formula; space group; system; theory; remark; result; measured
(010)-oriented Ni₂GeSi surface; Pmc2₁, No. 26; thickness t = 11.2 Å; r2SCAN+rVV10; doubtful; electronic DOS g(EF) 0.540 states/eV per atom; -
CdZnSiO₄; I2₁2₁2₁, No. 24; -; r2SCAN+rVV10; -; "calculated largest gap near EF 2.615 eV; calculated energy separation between the highest filled and lowest empty states 2.615 eV"; -
CdZn₄S₅; R3m, No. 160; -; PBEsol; -; calculated minimum direct energy gap 1.531 eV; CdZn4S5 (alloy, F-43m): band gap 3.25 eV (film, 190 nm, optical absorption)
(100)-oriented tantalum diphosphide surface; C2/m, No. 12; thickness t = 15.4 Å; LAK; -; work function Φ 3.82 eV; -
scotlandite (lead sulfite); -; (010) facet, thickness t = 5.4 Å; r2SCAN; -; electron affinity 2.63 eV; -
WMoS₄; P-6m2, No. 187; -; r2SCAN+D3(BJ); -; volume per atom 17.9 Å³ per atom; -
(11-20)-oriented InAlPAs surface; R3m, No. 160; thickness t = 6.1 Å; HSE06; -; electron affinity 4.64 eV; -
RhAsI; P3m1, No. 156; sheet, number of layers: 3; PBE; doubtful; work function Φ 4.52 eV; -
SrZrO3; Pnma; (001) surface, 8.7 Å film; PBE; -; "average nearest-neighbor distance 2.132 angstrom; height difference between the highest and lowest nuclei in the film 7.682 angstrom; shortest nearest-neighbor distance 1.931 angstrom"; -
zirconium diselenide; -; Bi_Zr defect in a sheet, 1/12 substitution; PBE+rVV10L; -; work function Φ 6.15 eV; -
tantalum nitride; P-6m2, No. 187; -; PBE; -; near-Fermi-level density of states (DOS, window half-width ≈ 0.2 eV) 0.035 states/eV per atom; -
zircon-type yttrium arsenate; -; Yᵢ⁰ defect, cell size N_atoms = 36; PBEsol; -; greatest distance moved by any host atom 0.769 angstrom; -
In₂AlGaAsSb₃; Amm2, No. 38; -; PBEsol; -; calculated energy separation between the highest filled and lowest empty states 0.000 eV; -
phi-AgIn2; I4/mcm; neutral In interstitial, 24-atom cell; PBE; -; near-Fermi-level density of states (DOS, window half-width ≈ 0.4 eV) 0.369 states/eV per atom; -
(100)-oriented InGaAlAs₃ surface; Imm2, No. 44; thickness t = 8.2 Å; PBE+D3; -; ionization potential 4.98 eV; -
InAl₃O₆; R3, No. 146; V_Al⁰ defect (site 2 of 3), 40-atom supercell, referenced to the pure elements; PET-OMat-S (machine-learned potential); -; ΔEf 11.65 eV; -
Rb4HCl3; P4/mmm; (110) surface, 9.7 Å film; PBE+D3(BJ); -; electron affinity 0.85 eV; -
(100)-oriented In₃P₂Sb surface; I-4m2, No. 119; thickness t = 4.3 Å; PBE; -; electron affinity 3.48 eV; -
Ba₂CuO₂Br; R-3m, No. 166; V_O⁰ defect, cell size N_atoms = 24; PBEsol; -; "calculated largest gap near EF 1.137 eV; calculated energy separation between the highest filled and lowest empty states 1.137 eV"; -
mercury telluride; -; (110) film, thickness: approx. 7 Å; LDA; -; ionization potential 5.11 eV; -
Sr₂Cu₆P₅; Fmmm, No. 69; As_P defect (site 3 of 3), 1/10 substitution; r2SCAN; -; "lattice parameter along the a axis 5.805 angstrom; b-axis length 5.809 angstrom; lattice parameter c 24.68 angstrom; mean distance between the dopant and its 5 nearest neighbours 2.508 angstrom; ΔV/V (per-atom volumes) 1.306 %"; -
4H-zinc sulfide; P6₃mc, No. 186; -; HSEsol; -; calculated E_gap 3.15 eV; band gap 3.85 eV (4H)
Al₂PAs; R3m, No. 160; V_Al⁰ defect (next to 1 As and 3 P), cell size N_atoms = 28; PBEsol; doubtful: the moment doesn't fit the electron count, so bands are partly filled on this k-mesh; "calculated largest gap near EF 1.190 eV; calculated energy separation between the highest filled and lowest empty states 0.000 eV"; -
TiSiGe; P2/c, No. 13; -; PBE; -; near-Fermi-level density of states (DOS, window half-width ≈ 0.4 eV) 0.351 states/eV per atom; -